First-principles data

Zr₂N₂S (P6₃/mmc); r2SCAN; lattice parameter along the a axis: 3.617 Å; cell length c: 12.87 Å [measured: a = 3.602, c = 12.817 Å (powder, diffraction)]
GaAlPSb (R3m), substitutional lead impurity at the gallium site, 1-in-7 replacement; PBEsol; lattice parameter along the a axis: 4.097 Å; cell length c: 20.72 Å; average distance from the dopant site to its 4 nearest neighbors: 2.788 Å; ΔV_atom/V_atom: 1.897 %
VMoNi₄ (C2/m); PBE; lattice parameter along the a axis: 8.473 Å; unit-cell parameter b: 2.588 Å; cell length c: 7.210 Å; mass per unit volume: 8.857 g cm⁻³; average nearest-neighbor distance ⟨dNN⟩: 2.529 Å; β (conventional cell): 115.1 degrees
M-yttrium orthotantalate; PBE; lattice parameter along the a axis: 7.029 Å; unit-cell parameter b: 11.07 Å; cell length c: 5.095 Å [measured: b = 10.922 Å (powder X-ray diffraction, on the paper's own axes)]
Fe₂P₂S₃Se₃ (Cm); rVV10; lattice parameter along the a axis: 6.121 Å; unit-cell parameter b: 10.63 Å; cell length c: 6.824 Å; mass per unit volume: 3.974 g cm⁻³; average nearest-neighbor distance ⟨dNN⟩: 2.209 Å; β (conventional cell): 107.5 degrees
ScInN2 (C2/m); r2SCAN; lattice parameter along the a axis: 16.82 Å; unit-cell parameter b: 3.248 Å; cell length c: 5.619 Å; mass per unit volume: 6.439 g cm⁻³; average nearest-neighbor distance ⟨dNN⟩: 2.275 Å; β (conventional cell): 108.9 degrees
IrCuAl₂ (Cmme), biaxially strained by +1.2% in the ordered crystal's own (010) plane; PBEsol; lattice parameter along the a axis: 5.127 Å; unit-cell parameter b: 7.990 Å; cell length c: 5.263 Å [measured: IrCuAl2 (Cmme): a = 5.065 Å (X-ray powder diffraction, on the paper's own axes)]
Ti₉WGe₆ (Amm2), substitutional aluminum impurity at the germanium site (site 2 of 4), 1-in-12 replacement; PBE; lattice parameter along the a axis: 5.184 Å; unit-cell parameter b: 12.96 Å; cell length c: 7.670 Å; average distance from the dopant site to its 11 nearest neighbors: 2.753 Å; ΔV_atom/V_atom: 0.306 %
Hg₆Si₂O₇ (C2/m), substitutional germanium impurity at the silicon site, 1-in-4 replacement; PBEsol; lattice parameter along the a axis: 11.90 Å; unit-cell parameter b: 7.649 Å; cell length c: 6.035 Å; average distance from the dopant site to its 4 nearest neighbors: 1.756 Å; ΔV_atom/V_atom: 1.439 %
PbSb₂Te₄ (R-3m), substitutional chlorine impurity at the tellurium site (3-fold site), 1-in-16 replacement; r2SCAN+rVV10; lattice parameter along the a axis: 4.388 Å; cell length c: 41.85 Å; average distance from the dopant site to its 3 nearest neighbors: 2.948 Å; ΔV_atom/V_atom: -0.332 %
SnSiO₄ (P2₁), substitutional phosphorus impurity at the oxygen site (site 1 of 4), 1-in-16 replacement; PBEsol; lattice parameter along the a axis: 5.601 Å; unit-cell parameter b: 4.250 Å; cell length c: 7.921 Å; avg. dopant–NN distance: 2.224 Å; ΔV_atom/V_atom: 6.918 %
Au₄Cu (C2/m); PBE; lattice parameter along the a axis: 9.865 Å; unit-cell parameter b: 2.927 Å; cell length c: 7.146 Å; mass per unit volume: 16.79 g cm⁻³; average nearest-neighbor distance ⟨dNN⟩: 2.726 Å; β (conventional cell): 125.3 degrees
WSSe, 2D sheet; PBEsol; lattice parameter along the a axis: 3.207 Å; average nearest-neighbor distance ⟨dNN⟩: 2.443 Å; thickness between the outermost atoms: 3.243 Å; mean separation ⟨d⟩ between tungsten and its 6 closest neighbors: 2.462 Å
MgCd₃S₄ (P-43m), substitutional bromine impurity at the sulfur site, 1-in-16 replacement; PBE; lattice parameter along the a axis: 5.924 Å; average distance from the dopant site to its 4 nearest neighbors: 2.875 Å; ΔV_atom/V_atom: 2.777 %
Ga₄TeSe₃ (P3m1), substitutional silicon impurity at the gallium site (site 1 of 4), doped with 25% silicon; PBE+D3(BJ); lattice parameter along the a axis: 3.910 Å; cell length c: 15.51 Å; average distance from the dopant site to its 4 nearest neighbors: 2.421 Å; ΔV_atom/V_atom: -0.496 %
MgZnF₄ (Cmmm), substitutional aluminum impurity at the zinc site, 1-in-4 replacement; PBE; lattice parameter along the a axis: 6.669 Å; unit-cell parameter b: 6.742 Å; cell length c: 3.168 Å; average distance from the dopant site to its 6 nearest neighbors: 1.865 Å; ΔV_atom/V_atom: 0.818 %
Hf₄CN₃ (Pm-3m); PBE; lattice parameter along the a axis: 4.563 Å
WMoSe4 (C2/m); r2SCAN+D3(BJ); lattice parameter along the a axis: 26.68 Å; unit-cell parameter b: 3.302 Å; cell length c: 5.720 Å; mass per unit volume: 8.039 g cm⁻³; average nearest-neighbor distance ⟨dNN⟩: 2.526 Å; β (conventional cell): 102.4 degrees
Ta₂WMoC₄ (C2), substitutional nitrogen impurity at the carbon site (next to 2 Mo, 3 Ta and 1 W), 1-in-12 replacement; r2SCAN; lattice parameter along the a axis: 5.702 Å; unit-cell parameter b: 10.29 Å; cell length c: 2.965 Å; average distance from the dopant site to its 6 nearest neighbors: 2.234 Å; ΔV_atom/V_atom: -0.524 %
Cu3BiS3 (P212121), I substituting for S (site 2 of 3), 1 in 12; PBE; lattice parameter along the a axis: 6.987 Å; unit-cell parameter b: 7.825 Å; cell length c: 10.52 Å; average distance from the dopant site to its 4 nearest neighbors: 2.944 Å; ΔV_atom/V_atom: 3.197 %
Li₂TaNbO₆ (R3); PBEsol; lattice parameter along the a axis: 5.134 Å; cell length c: 13.79 Å; mass per unit volume: 6.073 g cm⁻³; average nearest-neighbor distance ⟨dNN⟩: 1.931 Å; mean separation ⟨d⟩ between lithium and its 6 closest neighbors: 2.150 Å
delafossite copper indium oxide; PBE; lattice parameter along the a axis: 3.360 Å; cell length c: 17.47 Å [measured: a = 3.292, c = 17.388 Å (delafossite)]
RuAl₂ (I4/mmm); PBE; lattice parameter along the a axis: 3.154 Å; cell length c: 8.475 Å
CdZn2S2Se (P3m1), Au substituting for Zn (next to 3 S and 1 Se), 1 in 8; PBEsol; lattice parameter along the a axis: 3.976 Å; cell length c: 9.753 Å; average distance from the dopant site to its 4 nearest neighbors: 2.485 Å; ΔV_atom/V_atom: 0.737 %
Hf₃ZrN₄ (Imm2); LDA; lattice parameter along the a axis: 3.111 Å; unit-cell parameter b: 10.73 Å; cell length c: 5.390 Å; mass per unit volume: 12.60 g cm⁻³; average nearest-neighbor distance ⟨dNN⟩: 2.232 Å; shortest interatomic contact: 2.227 Å
titanium trisulphide (P2₁/m); PBE+D3(BJ); lattice parameter along the a axis: 4.898 Å; unit-cell parameter b: 3.373 Å; cell length c: 8.668 Å; mass per unit volume: 3.366 g cm⁻³; average nearest-neighbor distance ⟨dNN⟩: 2.247 Å; β (conventional cell): 97.13 degrees [measured: a = 4.973, b = 3.405, c = 8.815 Å (powder XRD at room temperature, on the paper's own axes), density 3.22 g/cm³ (pycnometry)]
Ge3SiO8 (C2/m), Sb substituting for Si, 1 in 4; r2SCAN; lattice parameter along the a axis: 8.821 Å; unit-cell parameter b: 5.735 Å; cell length c: 4.406 Å; average distance from the dopant site to its 6 nearest neighbors: 1.994 Å; ΔV_atom/V_atom: 4.268 %
delta-molybdenum mononitride (P6₃mc), substitutional antimony impurity at the molybdenum site (site 2 of 2), 1-in-16 replacement; PBE; lattice parameter along the a axis: 5.791 Å; cell length c: 5.750 Å; average distance from the dopant site to its 6 nearest neighbors: 2.382 Å; ΔV_atom/V_atom: 2.917 %
scandium orthotantalate (Cmmm); PBEsol; lattice parameter along the a axis: 6.660 Å; unit-cell parameter b: 6.852 Å; cell length c: 3.112 Å; mass per unit volume: 6.780 g cm⁻³; average nearest-neighbor distance ⟨dNN⟩: 1.997 Å; mean separation ⟨d⟩ between tantalum and its 6 closest neighbors: 1.997 Å
Sc₂AlN₃ (C2/m), substitutional strontium impurity at the scandium site (site 1 of 2), doped with 25% strontium; PBE; lattice parameter along the a axis: 9.384 Å; unit-cell parameter b: 5.160 Å; cell length c: 6.490 Å; average distance from the dopant site to its 6 nearest neighbors: 2.592 Å; ΔV_atom/V_atom: 22.16 %
ZrSe (P6₃/mmc), substitutional hafnium impurity at the zirconium site, 1-in-18 replacement; PBE; lattice parameter along the a axis: 3.519 Å; cell length c: 7.465 Å; average distance from the dopant site to its 6 nearest neighbors: 2.744 Å; ΔV_atom/V_atom: -0.202 %
aluminium diboride, (11-20) surface slab, ca. 8 Å thick; PBEsol; lattice parameter along the a axis: 3.259 Å; unit-cell parameter b: 5.199 Å; average nearest-neighbor distance ⟨dNN⟩: 1.910 Å; thickness between the outermost atoms: 6.430 Å